First-principles data

r2SCAN meta-GGA run on MnFeBr4, 2D sheet, uniaxially strained in-plane by +4%, normal to a shortest lattice vector finished: VBM depth below vacuum = 5.51 eV
DFT (PBEsol) run on R-Nb2O5 finished: volume = 13.9 Å³/atom; vs experimental value: volume 14.64 Å³/atom (diffraction)
r2SCAN meta-GGA run on rock-salt TiN finished: volume = 9.5 Å³/atom; vs experimental value: volume 9.49 Å³/atom (diffraction)
revTPSS run on TiWN in P3m1, #156, uniaxial strain ε = +3% along [0001] finished: density of electronic states g(E) within roughly 0.2 eV on either side of the Fermi level = 0.464 states/eV per atom, average v_F = 5.091 10⁵ m/s